At the OFR2 level, SnPtS4 (space group P-3m1) (+4.5% uniaxial strain along [1-100]) shows a calculated E_g^dir of 1.349 eV. At the GGA-PBEsol level, V₂MoO₈ (space group Cmm2) (+1% strain applied along the [100] axis) shows a calculated E_g^dir of 1.242 eV. According to GGA-PBEsol, β-gallia (space group C2/m) (-1.2% (100) biaxial strain) has a calculated E_g^dir of 2.286 eV. Experimentally, unstrained Ga2O3 (β, C2/m) has a smallest direct gap of 4.9 eV (ARPES). According to HSE06 hybrid DFT, Zn₂SnS₄ (space group I4̄) has a calculated E_g^dir of 2.627 eV, a directionally averaged hole effective mass (harmonic mean) of 0.506 m_e, a modulus of rigidity (Hill average) of 24.65 GPa, a VRH-averaged elastic modulus E of 61.48 GPa, a C11 of 60.51 GPa and a C12 of 35.89 GPa. At the HSE06 hybrid DFT level, ordered In₀.₆Al₀.₄P₀.₂Sb₀.₈ (space group R3m) (+3% (0001) biaxial strain) shows a calculated E_g^dir of 0.229 eV. According to sX-LDA, ScPtP (space group F4̄3m) has a calculated E_g^dir of 0.451 eV and a directionally averaged hole effective mass (harmonic mean) of 0.118 m_e. At the LDA (VWN) level, AuPS₂ (space group Cm) shows a calculated E_g^dir of 0.784 eV. According to HSE06 hybrid DFT, indium gallium zinc oxide (space group R3m) (-3% biaxial (0001) strain at constant perpendicular cell length) has a calculated E_g^dir of 3.193 eV. Measurements on unstrained InGaZnO4 (R-3m) find a band gap of 3.27 eV (powder, optical gap). According to r2SCANh, chalcopyrite beryllium silicon nitride (space group I4̄2d) (+1% (110) biaxial strain) has a calculated E_g^dir of 4.932 eV. According to evGW0@PBEsol, MgZnCd2Te4 (space group Cm) has a calculated E_g^dir of 1.912 eV. At the HSE06 hybrid DFT level, Y₂Zn₂AsSbO₂ (space group P4mm) (keeping the La₂Zn₂AsSbO₂ lattice) shows a calculated E_g^dir of 1.058 eV. According to HSE06 hybrid DFT, Li₂ScO₂F (space group P3̄m1) has a calculated E_g^dir of 6.652 eV. At the HSE12+SOC level, KAgZrF₆ (space group P312) (at 5 gigapascals) shows a calculated E_g^dir of 5.907 eV. According to GGA-PBEsol, ScZnRhO₄ (space group Imma) has a calculated E_g^dir of 0.641 eV. At the TASK level, KTlIn2Cl4 (space group P2/m) shows a calculated E_g^dir of 3.690 eV. According to DD-r2SCANH, titanium orthosilicate (space group I4₁/a) has a calculated E_g^dir of 4.686 eV. According to DD-RSH-CAM, ordered Sc₀.₇₅In₀.₂₅N (space group I4/mmm) (at 3 gigapascals) has a calculated E_g^dir of 1.909 eV. At the GGA-PBEsol level, ordered In₀.₅Al₀.₅As₀.₅Sb₀.₅ (space group Pmm2) (+2.4% strain applied along the [010] axis) (remark: doubtful: the gap is so narrow that the bands may be crossed or inverted) shows a calculated E_g^dir of 0.046 eV. At the DFT-LDA level, CaCl2-type germanium oxide (at 4.5 gigapascals) shows a calculated E_g^dir of 2.216 eV. Experimentally, GeO2 (rutile, P42/mnm) at ambient pressure has a band gap of 4.68 eV (10 K, optical absorption). At the HSEsol level, Ge₂SnS₂Se (space group P3m1) shows a calculated E_g^dir of 0.442 eV. At the MVS level, R-13 (space group Cmc2₁) (at 6 gigapascals) shows a calculated E_g^dir of 7.816 eV. At the M06-HF level, ordered Mg₀.₂₅Zn₀.₇₅S₀.₅Se₀.₅ (space group R3m) (under uniaxial strain of +1% in the [0001] direction, other dimensions fixed) shows a calculated E_g^dir of 7.662 eV. At the HSE06 hybrid DFT level, AlB₂As₃ (space group I4̄m2) (at 2.5 gigapascals) shows a calculated E_g^dir of 1.418 eV. At the HSE06 hybrid DFT level, CaMgSe₂ (space group Cmcm) shows a calculated E_g^dir of 3.112 eV. According to HSE06 hybrid DFT, Na4BaP2 (space group R-3m) has a calculated E_g^dir of 1.582 eV. According to HSE06 hybrid DFT, pyrochlore lutetium dititanate (space group Fd3̄m) (under uniaxial strain of +1% in the [001] direction, other dimensions fixed) has a calculated E_g^dir of 4.321 eV. At the GGA-PBEsol level, Li₅CuO₄ (space group C2/m) (-1.5% (100) biaxial strain) shows a calculated E_g^dir of 1.267 eV. At the DD-r2SCANH level, ordered AlTe₀.₂₅Se₀.₂₅S₀.₅ (space group R3m) (at 4 gigapascals) shows a calculated E_g^dir of 2.537 eV. According to HSE06 hybrid DFT, MgZn3Te4 (space group P-43m) (-3% biaxial strain in the (110) plane) has a calculated E_g^dir of 2.249 eV. In the lab, unstrained MgZn3Te4 (alloy, F-43m) shows a band gap of 2.4 eV (UV-vis-NIR transmittance). According to CAM-B3LYP, ordered In₀.₅Al₀.₅P₀.₂₅Sb₀.₇₅ (space group P3m1) has a calculated E_g^dir of 2.536 eV. At the r2SCAN+D4 level, LiSr₂AgSb₂ (space group P6̄m2) shows a calculated E_g^dir of 0.991 eV. At the PBEsol+U level, Cs4RbCuO2Te (space group P4/mmm) shows a calculated E_g^dir of 1.004 eV.